DFT results

With r²SCAN+rVV10, we obtain for the (111) surface of LiMgAs (F-43m) (remark: may be polar) a surface energy of 0.82 J m⁻². Calculations on CaSiN2 (P212121) with PBEsol ΔSCF, scaled to measurement yield an estimated lowest 4f→5d absorption energy of Ce³⁺ of 2.75 eV. With r2SCAN meta-GGA, we obtain for Nb4MoSi3 (I4/mcm) a crystallographic density D_x of 7.34 g/cm3, an energy above the convex hull of competing phases of 10 meV per atom, a cohesion energy of 6.34 eV atom⁻¹ and an electronic density of states at the Fermi level N(E_F) of 0.61 per eV per atom. With r²SCAN+rVV10, we obtain for CsRb2Br2Cl (I4/mmm) an elongation of the equilibrium crystal habit of 1, a flatness of the crystal's equilibrium form of 1.04, a surface area fraction of the dominant form on the equilibrium crystal shape of 66 %, a weighted surface energy γ̄ (Wulff shape) of 0.16 J m⁻², a formation energy of a 5 nm nanoparticle of -2.023 eV atom⁻¹ and an A({001})/A_total from the Wulff construction of 34 %. With r2SCAN meta-GGA, we obtain for Co14Ni (P42/mnm) a B_0 of 215 GPa. With r2SCAN meta-GGA, we obtain for Pd7Se4 (P21212) a V/N of 17.6 A^3/atom. Calculations on the (331) LiBaSrOsO6 surface (F-43m) with r2SCAN meta-GGA yield a surface energy of 0.74 J m⁻². With r2SCAN meta-GGA, we obtain for the (01-11) CaGa2Si2 surface (P-3m1) a surface energy of 0.56 J m⁻².